MACE-MPA-0+D3(BJ) (machine-learned potential) run on Ba₃Al₄O₉ [R3̄m, #166] (remark: without LO-TO splitting) finished: highest zone-center phonon frequency = 699 cm-1
PET-OMat-S (machine-learned potential) run on W₃Te₄ [P6₃/m, #176], under uniaxial strain of -1.5% in the [11̄00] direction (remark: without LO-TO splitting) finished: highest zone-center phonon frequency = 201 cm-1
EAM (force field) run on Mo₃Co₃Al₂ [R32, #155] (remark: without LO-TO splitting) finished: highest zone-center phonon frequency = 311 cm-1
PBEsol run on InBN₂ [I4̄2d, #122] (remark: without LO-TO splitting) finished: highest zone-center phonon frequency = 822 cm-1
r2SCAN+D3(BJ) run on 2H-VSe2 [P63/mmc] (remark: without LO-TO splitting) finished: highest zone-center phonon frequency = 359 cm-1
HSE06 run on AuCu₄Sb [F4̄3m, #216] (remark: without LO-TO splitting) finished: highest zone-center phonon frequency = 287 cm-1
r2SCAN run on Cs₂CaMnBr₆ [P3̄m1, #164] (remark: without LO-TO splitting) finished: highest zone-center phonon frequency = 258 cm-1
PBEsol0 run on Sr₄SnSe₅ [R3̄m, #166] (remark: without LO-TO splitting) finished: highest zone-center phonon frequency = 200 cm-1
PET-OMat-S (machine-learned potential) run on Cu₄MnSe₄ [I4̄2m, #121] (remark: without LO-TO splitting) finished: highest zone-center phonon frequency = 234 cm-1
HSE06 run on Rb2Ga2SiGe [P-6m2] (remark: without LO-TO splitting) finished: highest zone-center phonon frequency = 360 cm-1
HSE06 run on HgMgSe2 [Pmc21], +1.2% biaxial strain in the (001) plane (remark: without LO-TO splitting) finished: highest zone-center phonon frequency = 273 cm-1
MACE-MPA-0 (machine-learned potential) run on LaWO₄ [Cmmm, #65] (remark: without LO-TO splitting) finished: highest zone-center phonon frequency = 781 cm-1
HSE06+D3(BJ) run on Ge₂SSe₃ [Cm, #8], under biaxial strain of -1.2% in the (001) plane (remark: without LO-TO splitting) finished: highest zone-center phonon frequency = 428 cm-1
PET-MAD-S 1.6 (machine-learned potential) run on In₂GaNAs₂ [I4̄m2, #119] (remark: without LO-TO splitting) finished: highest zone-center phonon frequency = 422 cm-1
LDA run on SrCaMgAsP [Cmc2₁, #36] (remark: without LO-TO splitting) finished: highest zone-center phonon frequency = 316 cm-1
PBEsol run on InGa₆P₅As₂ [R3m, #160], -2.25% strain along [112̄0], no Poisson relaxation (remark: without LO-TO splitting) finished: highest zone-center phonon frequency = 381 cm-1
EAM (force field) run on ZrTiAg [I4mm, #107], under uniaxial strain of +1% in the [100] direction (remark: without LO-TO splitting) finished: highest zone-center phonon frequency = 222 cm-1
PBEsol run on HgHfN₂ [R3̄m, #166] (remark: without LO-TO splitting) finished: highest zone-center phonon frequency = 748 cm-1
HSE06 run on MgYSn₂ [P4/mmm, #123] (remark: without LO-TO splitting) finished: highest zone-center phonon frequency = 208 cm-1
HSE06 run on chalcopyrite CuGaS2 [I-42d], +1.5% biaxial strain in the (001) plane, other dimensions held (remark: without LO-TO splitting) finished: highest zone-center phonon frequency = 349 cm-1; vs lab value: unstrained CuGaS2 (chalcopyrite, I-42d): highest zone-centre phonon 372 cm⁻¹ (Raman spectroscopy)
PBEsol run on rock-salt InN [Fm3̄m, #225], under uniaxial strain of -0.5% in the [111] direction (remark: without LO-TO splitting) finished: highest zone-center phonon frequency = 276 cm-1; vs lab value: InN (F-43m): highest zone-centre phonon 457 cm⁻¹ (film, Raman scattering)
r2SCAN+D3(BJ) run on 2H-NbSe₂, sheared by +3% between the [11̄00] and [0001] axes (remark: without LO-TO splitting) finished: highest zone-center phonon frequency = 301 cm-1
r2SCAN+D3(BJ)-ATM run on Li₂LaAlO₄ [I4̄2m, #121] (remark: without LO-TO splitting) finished: highest zone-center phonon frequency = 704 cm-1
PBEsol run on Mg2ZnSi [Amm2] (remark: without LO-TO splitting) finished: highest zone-center phonon frequency = 325 cm-1